DFT results

crystal	space group	system	experiment	functional	remark	result
V4IBr7	P3m1	-	-	r2SCAN+D3(BJ)	not the ground state	average electron effective mass 1.22 m_0
Au2AgZn	C2/m	-	-	DFT-HSE06	-	atomic volume 16.8 Å³/atom
PdCu2	P-3m1	-	-	DFT-HSE06	without LO-TO splitting	ω_max(Γ) 223 cm-1
Mg3VO4	P2/c	-2.4% (100) biaxial strain	-	PET-OMat-S (machine-learned potential)	-	elastic strain energy 12.75 meV per atom; average in-plane stress (σxx + σyy)/2 (tensile > 0) -8.800 GPa
GaInAsSb	P3m1	-	-	DFT-r2SCAN	-	atomic volume 28.7 Å³/atom
Pb2SeTe	C2/m	-	-	DFT-r2SCAN	-	formation energy per atom -0.58 eV/atom
InTe	R3m	-3% (0001) biaxial strain	unstrained InTe (tetragonal TlSe-type, I4/mcm): band gap 0.4 eV (77 K, scanning tunnelling spectroscopy)	rev-vdW-DF2	-	calculated E_gap 0.43 eV
PtGe2	Pnnm	+1% biaxial strain in the (001) plane	unstrained PtGe2 (Pnnm): volume 17.39 Å³/atom (diffraction)	PET-OMAD-S (machine-learned potential)	-	atomic volume 17.5 Å³/atom